Within SCAN, IrAs3 (space group Im-3) is found to have an a-axis length of 8.468 Å. Measurements on IrAs3 (Im-3) find a = 8.467 Å.
Within PBE+U, α-WCl$_{6}$ is found to have a mean atomic volume of 36.0 Å^3/atom. Measurements on it find a volume of 25.50 Å³/atom (diffraction).
Within DFT (r2SCAN), tetragonal TiBaO$_{3}$ (space group P4mm, #99) is found to have a calculated bandgap of 2.18 eV. Experimentally, TiBaO3 (P4mm) has a band gap of 3.1 eV (powder, diffuse reflectance).
Within PBE+D3, VCl$_{3}$ (space group R$\bar{3}$, #148) is found to have a net magnetic moment μ of 0.50 μB per atom.
Sn$_{2}$P$_{2}$Se$_{6}$ (space group P2$_{1}$/c, #14) was studied in r2SCAN+D4, where its E$_{f}$ equals -0.29 eV/atom.
Within B3LYP, defect chalcopyrite Ga$_{2}$HgS$_{4}$ is found to have a calculated bandgap of 2.69 eV. When it is measured, the band gap is 2.84 eV.
Within optB86b-vdW, Au$_{2}$Lu (space group I4/mmm, #139) is found to have an a-axis length of 3.643 Å and a c lattice constant of 8.910 Å. Measurements on it find a = 3.623, c = 8.875 Å (MoSi2 type).
Mo$_{3}$K$_{2}$O$_{10}$ (space group C2/c, #15) was studied in PBE+U, where its optical dielectric constant equals 3.06.
ThRh3 (space group Pm-3m) was studied in r2SCAN+D4, where its a-axis length equals 4.088 Å. In experiments on it, a = 4.146 Å (diffraction).
Cd2SiO4 (space group Fddd) was studied in AM05, where its a-axis length equals 6.030 Å, its lattice parameter b equals 9.883 Å and its c lattice constant equals 11.804 Å. In experiments on it, a = 6.011 Å (single crystal, single-crystal X-ray diffraction, on the paper's own axes).
Within PBE0, C40 VSi$_{2}$ is found to have a V spin magnetic moment m$_{s}$ of 0.25 Bohr magnetons.
CeIr2 (space group Fd-3m) was studied in vdW-DF-cx, where its mean atomic volume equals 17.9 Å^3/atom.
Within MS2, Nb$_{2}$Rb$_{3}$AsSe$_{11}$ (space group Cc, #9) is found to have an a-axis length of 15.133 Å, a lattice parameter b of 13.594 Å, a c lattice constant of 10.086 Å and an angle β between lattice vectors a and c of 98.78 °.
WAg$_{2}$O$_{4}$ (space group Pnn2, #34) was studied in vdW-DF3-opt2, where its mean atomic volume equals 13.6 Å^3/atom.
half-Heusler CoZrSb was studied in vdW-DF-cx, where its E$_{f}$ equals -0.79 eV/atom.
rock-salt PbTe (space group Fm$\bar{3}$m, #225) was studied in MS2, where its c$_{33}$ equals 125 GPa, its c$_{44}$ equals 14.8 GPa and its c$_{66}$ equals 14.8 GPa. Experiment gives it a C44 of 13.43 GPa (altaite, 298 K).